Simulation summary

compound, symmetry, system, functional, remark, result, lab value
Hf4ZrN5, "I4/m, no. 87", -, r2SCAN, -, ρ_calc 12.53 g/cm^3; average nearest-neighbor distance 2.239 Å; unit-cell edge length a 7.157 Å; c 4.529 Å; ⟨d⟩ from the Hf site to its 6 NNs 2.256 Å, -
TaSi7C8, "P3m1, no. 156", -, PET-OMat-S (machine-learned potential), -, incompressibility 204 GPa, -
CsCl-type AlIr, -, at 6 GPa, r2SCAN, -, "near-Fermi-level density of states (DOS, window half-width ≈ 0.2 eV) 0.217 states/eV per atom; average band velocity magnitude at EF 5.242 10⁵ m/s; melting temperature 2956 K", AlIr (Pm-3m) at ambient pressure: melting point 2393 K (phase-diagram study by thermal analysis)
WSbO4, I41/a, -, PBEsol, -, calculated bandgap 0.0 eV, -
ilmenite-type zinc metagermanate, -, -, SCAN, -, calculated minimum direct band gap 3.123 eV, -
TiZrN2, "P4/mmm, no. 123", +1.5% uniaxial strain along [001], PBE, -, V/N 11 Å^3/atom, -
Ni3Co2Si10, "C2/m, no. 12", -1% biaxial strain in the (001) plane, PBE, -, distance from nickel to the furthest atom in its first coordination sphere 2.355 Å; strain component in the direction normal to (001) 0.893 %, -
BiPbO2Cl, "Cmcm, no. 63", -1% biaxial strain in the (100) plane, PBEsol, without LO-TO splitting, maximum zone-center phonon frequency (no LO-TO splitting) 533 cm-1, -
TaZr2TiSi4, "Pmm2, no. 25", -, MACE-MPA-0 (machine-learned potential), -, wavenumber of the lowest-lying optical phonon at the Brillouin zone centre (negative if imaginary) 46.75 cm-1, -
Zn4PbSeTe4, "R3m, no. 160", -, PBEsol, -, V/N 30 Å^3/atom, -
calcium zirconate, "P4mm, no. 99", -, PBEsol, -, V/N 14 Å^3/atom, CaZrO3 (Pm-3m): volume 12.99 Å³/atom (diffraction)
Ge3TiO8, "Cmmm, no. 65", -, RPBE, doubtful: the gap is so narrow that the bands may be inverted, hole effective mass (harmonic mean over directions) 1.306 mₑ, -
zinc-blende cadmium sulfide, "F-43m, no. 216", -1.5% biaxial strain in the (001) plane, PBE, -, V/N 26 Å^3/atom, unstrained CdS (F-43m): volume 24.81 Å³/atom (diffraction)
Ti3Se5S, -, "two-dimensional (2D) nanosheet, +1.5% biaxial strain in its plane", r2SCAN, -, work function Φ 5.5 eV, -
NiCoFe2, "I-4m2, no. 119", -1.2% uniaxial strain along [110], PBEsol, -, calculated bandgap 0.0 eV, -
Fe4RuPd, "Cmme, no. 67", -1.2% biaxial strain in the (001) plane, PBE, -, calculated bandgap 0.0 eV, -
magnesium zirconate, "Cm, no. 8", -, WC, -, calculated bandgap 3.0 eV, -
La5Si5I3, "C2/m, no. 12", -, PBEsol, -, calculated bandgap 0.0 eV, -
Si3C2Ge, P3m1, -, r2SCAN, doubtful: it includes the strain energy of another functional's geometry, E_f 0.2 eV atom⁻¹, -
Cu2MnGaTe4, I-4, -, PBEsol, -, "near-Fermi-level density of states (DOS, window half-width ≈ 0.2 eV) 0.302 states/eV per atom; spin polarization near EF 99.00 %; largest on-site spin moment 3.773 μ_B", -
MoW2NbSi8, "P2/m, no. 10", -, LDA, -, shortest center-to-vertex distance in the Mo coordination polyhedron 2.604 Å; distance from molybdenum to the furthest atom in its first coordination sphere 2.623 Å, -
FeMoB2, "Pmc21, no. 26", -, RPBE, -, E_f -0.4 eV atom⁻¹, -
zirconium disulfide, -, "two-dimensional (2D) nanosheet, +2% biaxial strain in its plane", HSE06@PBE, -, E_vac − E_CBM 4.7 eV, -
MnPd2Co2, "R3m, no. 160", "+2.4% biaxial strain in the (0001) plane, other dimensions held", PET-OMat-S (machine-learned potential), -, strain energy 14.71 meV per atom; direction-averaged in-plane stress σip (positive for tension) 7.063 GPa, -
SnNbTe4, "P2/m, no. 10", -, PBE+rVV10L, -, calculated bandgap 0.0 eV, -
PdCo, P-6m2, -, WC, -, net magnetization 1.1 μB/atom, PdCo (phase not stated): saturation moment per atom 1.16 μB
indium tantalate, "Cmmm, no. 65", -, r2SCAN, -, hole effective mass (harmonic mean over directions) 1.920 mₑ, -
Cu3Zn2Ca, "Cmmm, no. 65", +3% uniaxial strain along [100], PW91, -, uniaxial stress (tension positive) 2.954 GPa, -
NiSrK2N6O12, "Fm-3, no. 202", at 3 GPa, BLYP, -, largest on-site spin moment 1.356 μ_B, -
Al2GaPAs2, "I-4m2, no. 119", +3% biaxial strain in the (001) plane, PET-OMAD-S (machine-learned potential), without LO-TO splitting, maximum zone-center phonon frequency (no LO-TO splitting) 391 cm-1, -
titanium dioxide-II, -, -, PBEsol, -, hole effective mass (harmonic mean over directions) 1.480 mₑ, "TiO2 (anatase, I41/amd): hole mass 0.8 m_e"
Ga2TeSe, "P63mc, no. 186", -3% biaxial strain in the (0001) plane, PBE+D3(BJ), -, calculated bandgap 0.6 eV, "GaTe0.5Se0.5 (alloy, monoclinic, C2/m): band gap 1.8 eV (nanostructure, photoluminescence)"